Simulation summary

crystal	symmetry	case	theory	result	measured
RuW2N3	R32	-	OFR2	average DOS within approximately ±0.4 eV of the Fermi level 0.513 states/eV per atom	-
BeCN2	I-42d, #122	-	DFT-PBEsol	lowest zone-center optical phonon frequency (negative if imaginary) 134.3 1/cm; average κ_L at 300 K 23.88 W m⁻¹ K⁻¹; κ_lat ⊥ c at 300 K 18.91 W m⁻¹ K⁻¹; lattice thermal conductivity parallel to c (300 K) 33.80 W m⁻¹ K⁻¹; mean phonon thermal conductivity κ_ph at 300 K, excluding phonon-isotope scattering 23.91 W m⁻¹ K⁻¹	-
InAl6P6As	R3m, #160	-	PET-MAD-S 1.6 (machine-learned potential)	lowest zone-center optical phonon frequency (negative if imaginary) 42.23 1/cm	-
CdTe	-	at 3 GPa	AM05	cell volume per atom 32.9 Å3/atom	CdTe (F-43m) at ambient pressure: volume 34.01 Å³/atom (diffraction)